Calculated properties

formula  space group  system  lab value  functional  remark  result
tetragonal ordered Hf0.5Ti0.5C(110) surface  #123  6.7 Å film  -  PW91  -  workfunction 4.08 eV
rhombohedral Cd1 Mg1 S5 Zn3(11-20) surface  #160  3.9 Å film  -  PET-OMat-S (machine-learned potential)  -  surface formation energy 0.31 J/m^2
wurtzite CdS  P63mc  (10-10) surface, 14.3 Å film  CdS (P63mc): electron affinity = 4.5 eV  revTPSS  -  EA 4.36 eV
trigonal Al1 Cu2 Ga1 O4  #164  mercury on the copper site (Hg_Cu), 1 in 8  -  r2SCAN  doubtful: it includes the strain energy of another functional's geometry  energy of substitution 2.06 eV
tetragonal Al4 Cu1 Pt1  #97  cadmium on the aluminum site (Cd_Al), 1 in 16  -  PBE  -  lattice constant a 6.171 Å; cell parameter along the c axis 5.016 Å; mean distance between the dopant and its 15 nearest neighbours 3.063 Å; change in average atomic volume 1.608 %
monoclinic S1 Sb4 Se3 Te2  #8  -  -  PBE+D3(BJ)  -  Sb4Se3Te3–Sb4Se3S3 mixing energy (P-1 endmembers as reference) 7.139 meV per atom
CsCl-type CoSi  Pm-3m  (110) surface, 11.8 Å film  -  PBE  -  net magnetic moment μ 0.24 μ_B/atom
orthorhombic ordered PdGe0.5Si0.5  #31  indium on the germanium site (In_Ge), 12.5% In  -  r2SCAN  -  average DOS within approximately ±0.4 eV of the Fermi level 0.258 states/eV per atom
diamond (C)  -  -  volume = 5.67 Å³/atom (diffraction)  PBE  -  mean atomic volume 5.7 Å3/atom
orthorhombic ordered Hf0.25Ti0.75N  #65  oxygen on the nitrogen site (O_N) (next to 1 Hf and 5 Ti), 12.5% O  -  r2SCAN  -  average DOS within approximately ±0.4 eV of the Fermi level 0.358 states/eV per atom
trigonal Ag1 Cu2(10-10) surface  #164  7.0 Å film  -  LDA  -  workfunction 4.89 eV
orthorhombic As2 In5 P2 Sb1(100) surface  #44  8.7 Å film  -  PBE  -  E_vac − E_VBM 4.94 eV
bcc Ta  -  neutral monovacancy (V_Ta), 32-atom cell, from the pure elements  Ta (Im-3m): vacancy formation energy = 2.9 eV (uncertainty 0.4, possibly spread of several experiments)  MACE-MPA-0 (machine-learned potential)  -  defect formation energy 2.92 eV
t-Te(0001) surface  -  15.9 Å film  -  PBEsol+SOC  doubtful: it includes the strain energy of another functional's geometry  surface formation energy 0.38 J/m^2
rhombohedral Co1 Rh1(10-10) surface  #166  5.3 Å film  -  PBE  -  surface formation energy 2.21 J/m^2
RbSn2AsBr2  P-6m2  -  -  HSE06  doubtful: the step to a band edge, which was taken from another method's bands, may not hold here  theoretical energy of the lowest unoccupied state relative to the highest occupied state 0.058 eV
rhombohedral C4 Hf1 Nb2 V1(11-20) surface  #160  7.9 Å film  -  r2SCAN  -  average DOS within approximately ±0.2 eV of the Fermi level 0.385 states/eV per atom
β-Ge3N4  -  -  -  PBE  -  theoretical direct gap E_g,dir 2.195 eV
trigonal Hf2 N2 Se1  #164  -  -  HSE06  -  theoretical direct gap E_g,dir 2.818 eV
Sn4S5Se2Te  Cm  neutral S vacancy (site 4 of 4), 24-atom cell, from the pure elements  -  PBE  -  defect formation energy 1.01 eV
monoclinic Al1 Hg1 In1 S2 Se2  #5  neutral mercury vacancy (V_Hg), 35-atom cell  -  PBE  -  average outward breathing displacement of the defect's nearest neighbours -0.232 Å; maximum host-atom displacement 0.331 Å
monoclinic Hf1 S8 Sn1 Zr2  #8  nanosheet, 2 layers  -  PBE+D3(BJ)  -  cleaving energy 0.40 J/m^2
ScGa3O6  R-3  -  -  MACE-MPA-0+D3(BJ) (machine-learned potential)  -  mean atomic volume 10.8 Å3/atom
Mo3CrN4  P-6m2  (11-20) surface, 4.2 Å film  -  r2SCAN  doubtful  surface formation energy 2.48 J/m^2